Computed values

When rock-salt ZnO (P = 6 GPa) is calculated with PET-OMAD-S (machine-learned potential), the mean atomic volume is 9.4 Å³/atom. When ZnO (P63mc) at ambient pressure is measured, the volume is 11.80 Å³/atom (diffraction).
We ran DFT (PBEsol) on zinc-blende AlAs (space group F-43m) (-2% biaxial strain in the (111) plane) and found that its hole conductivity effective mass (directional harmonic mean) is 0.243 m_e, its energy difference ΔE with respect to the unstrained lattice is 9.514 meV per atom and its mean in-plane stress (negative in compression) is -3.361 GPa.
When delafossite CuScO$_2$ (space group No. 166) is calculated with PET-OMAD-S (machine-learned potential), the lowest zone-center optical phonon frequency (negative if imaginary) is 116.3 cm^-1.
We ran DFT (PBEsol) on ScAlAs2 (space group P3m1) and found that its directionally averaged long-wavelength refractive index is 3.148.
When V$_2$W (space group No. 227) (fixed TaV$_2$ cell) is calculated with PET-MAD-S 1.6 (machine-learned potential), the speed of sound (longitudinal, polycrystalline) is 4.909 km s⁻¹, the shear sound speed (polycrystalline) is 2.411 km s⁻¹ and the Debye temperature Θ$_D$ from the average sound velocity is 327.4 K.
When Li$_3$Sb (space group No. 225) (P = 4.5 GPa) is calculated with r2SCAN meta-GGA (remark: doubtful), the calculated minimum direct band gap is 3.327 eV. In the lab, Li3Sb (Fm-3m) shows a smallest direct gap of 3.1 eV (film, optical).
We ran DFT (PBEsol) on AlRuTi (space group No. 107) and found that its free-carrier plasma energy in the ab plane is 3.042 eV, its free-carrier plasma energy in the c direction is 2.917 eV, its direction-averaged ρλ is 13.79 10⁻¹⁶ Ω m², its ρλ perpendicular to the c-axis is 13.59 10⁻¹⁶ Ω m², its out-of-plane (c-axis) ρλ product is 14.19 10⁻¹⁶ Ω m² and its ν$_H$ is 0.302.
We ran DFT (PBEsol) on half-Heusler HfNiSn (space group F-43m) and found that its lowest zone-center optical phonon frequency (negative if imaginary) is 173.1 cm^-1, its average κ$_L$ at 300 K is 18.73 W/(m K) and its κ$_l$,avg (300 K, no isotope scattering) is 19.46 W/(m K). Measurements on it find a thermal conductivity of 6.7 W/(m K) (300 K).
We ran DFT (PBEsol) on TiBr$_2$ (space group No. 225) and found that its mean atomic volume is 23.1 Å³/atom.
We ran PET-OMAD-S (machine-learned potential) on CuRuTi$_2$ (space group No. 99) and found that its polycrystalline shear modulus in the Voigt-Reuss-Hill approximation is 70.36 GPa, its Hill-averaged Young's modulus is 183.8 GPa, its single-crystal elastic constant C11 is 224.4 GPa, its single-crystal elastic constant C12 is 128.3 GPa, its single-crystal elastic constant C13 is 122.4 GPa and its single-crystal elastic constant C33 is 226.8 GPa.
When c-BN (biaxially strained by +1% in the (110) plane) is calculated with GFN1-xTB (tight binding), the mean atomic volume is 6.0 Å³/atom. Experimentally, unstrained BN (F-43m) has a volume of 5.91 Å³/atom (diffraction).
We ran r2SCAN meta-GGA on WTiC (space group I-4m2) and found that its formation energy per atom is -0.43 eV atom⁻¹.
When B1 KCl is calculated with DFT (PBEsol), the ν$_H$ is 0.273, the speed of sound (longitudinal, polycrystalline) is 3.964 km s⁻¹, the shear sound speed (polycrystalline) is 2.217 km s⁻¹ and the Debye temperature Θ$_D$ from the average sound velocity is 235.2 K. In experiments on it, the Poisson's ratio is 0.29 (rocksalt), the longitudinal speed of sound is 3.945 km/s (rock salt, 295 K, Hill average from single-crystal elastic constants, ultrasonic pulse), the transverse speed of sound is 2.178 km/s (NaCl structure, polycrystal, derived from elastic constants and density, VRH average) and the Debye temperature is 240 K (single crystal, from elastic constants, from sound velocities).
We ran WC on Be2TeSe (space group P-4m2) (remark: doubtful: it includes the strain energy of another functional's geometry) and found that its E$_{mix}$ (ref. BeTe and BeSe, both F$\bar{4}$3m) is 37.37 meV per atom.
We ran SevenNet-0 (machine-learned potential) on ZnBeS$_2$ (space group No. 156) (ε_[0001] = +2%, uniaxial) and found that its mean atomic volume is 17.6 Å³/atom.
When InSnAu$_2$ (space group No. 156) is calculated with WC, the average band velocity magnitude at E$_F$ is 10.02 10⁵ m/s.